DFT results

AgAl2Te4 (P-42m), neutral N interstitial, calculated in a cell of 28 atoms | r2SCAN meta-GGA | density of states within about 0.4 eV of the Fermi level: 0.360 states/eV per atom
MnCoGa (I4mm) | GGA-PBEsol | lowest optical phonon at the zone centre (negative if imaginary): 203.8 cm⁻¹
Ir5Rh4 (I4/mmm), (100) surface plane, film thickness 8.1 Å | r2SCAN meta-GGA | calculated band gap: 0.00 eV
NiI3 (R-3), sheet, 2L | r2SCAN+D3(BJ) | cleavage energy: 0.24 J/m2
Ga2V2O7 (C2/m) | r2SCAN meta-GGA | largest spin moment on one atom: 0.824 μB
SrPtIn4 (P2_1/m), neutral In self-interstitial, calculated in a cell of 24 atoms | GGA-PBEsol | density of states within about 0.4 eV of the Fermi level: 0.317 states/eV per atom
Ta2NbN3 (P-6), Mo on the Nb site, site fraction 1/6 | r2SCAN meta-GGA | lattice constant a: 5.212 Å | lattice constant c: 2.911 Å | mean distance from the doped site to its 6 nearest neighbours: 2.167 Å | change in volume per atom: -0.276 %
IrCo3Ni2 (P3m1), (11-20) surface plane, film thickness 7.7 Å | DFT-LDA | net moment: 1.10 μB/atom
Y2Cu2Ga (Immm), (100) surface, 8.2 Å film | PET-OMAD-S (machine-learned potential) | surface energy: 1.29 J/m2
In2PSb (P-1) | GGA-PBEsol | lattice constant a: 3.987 Å | lattice constant b: 7.685 Å | lattice constant c: 10.42 Å
Mo4Mn5CrFe2 (C2/m) | PET-OMat-S (machine-learned potential) | volume: 12.4 Å³/atom
Hf2Sn (I4/mcm), (101) surface plane, film thickness 12.9 Å | GGA-PBEsol | work function: 3.74 eV
CaLa2O4 (Fd-3m), neutral Ca vacancy, 28-atom supercell, elemental reference states | MACE-MPA-0 (machine-learned potential) | defect formation energy: 6.68 eV
Nb3S4 (P63/m), Rh substituting for Nb, 1 in 12 | r2SCAN meta-GGA | substitution energy: 2.35 eV
Sr3PbGe2Se8 (C2) | r2SCAN meta-GGA | hole mass (harmonic mean over directions): 0.916 m_e | energy of mixing from Sr2GeSe4 and Pb2GeSe4 in the Ama2 structure: 1.254 meV/atom
Sr2HfSnO6 (P2_1/c), Nb on the Hf site, site fraction 1/4 | MACE-MPA-0 (machine-learned potential) | substitution energy: 2.81 eV
MnP-type WP, Zr on the W site, site fraction 1/16 | TM | density of states within about 0.4 eV of the Fermi level: 0.456 states/eV per atom
Ru2O5 (C2/c), N on the O site (site 3 of 3), site fraction 1/20 | MACE-MPA-0 (machine-learned potential) | substitution energy: 3.00 eV
CaPdAlSi2 (I-4m2), (100) surface plane, film thickness 4.1 Å | HSE06 hybrid DFT (remark: doubtful: it includes the strain energy of another functional's geometry) | surface energy: 1.17 J/m2
SnGe2Si4 (P1), Tl on the Sn site (next to 1 Ge, 1 Si and 2 Sn), site fraction 1/4 | DFT-LDA | density of states within about 0.4 eV of the Fermi level: 0.075 states/eV per atom
PbHfO3 (Ima2), neutral Pb vacancy, calculated in a cell of 30 atoms | DD-RSH-CAM (remark: doubtful) | calculated widest gap near the Fermi level: 2.729 eV; vs lab value: undoped PbHfO3 (perovskite, Pbam): band gap = 3.4 eV (optical measurement)
Rb3SbF6 (R3), Hf on the Sb site, site fraction 1/4 | HSE06 hybrid DFT (remark: doubtful) | net spin moment of the cell: 1 μB
ReFeP (Pnma), (010) surface plane, film thickness 7.5 Å | GGA-PBEsol | net moment: 0.27 μB/atom
Zr4PdAu (P4/mmm) | GGA-PBEsol | elastic constant C33: 154.2 GPa | elastic constant C44: 72.64 GPa | Poisson's ratio (Hill average): 0.336 | longitudinal speed of sound in a polycrystal: 4.646 km/s | transverse speed of sound in a polycrystal: 2.308 km/s | elastic Debye temperature: 284.3 K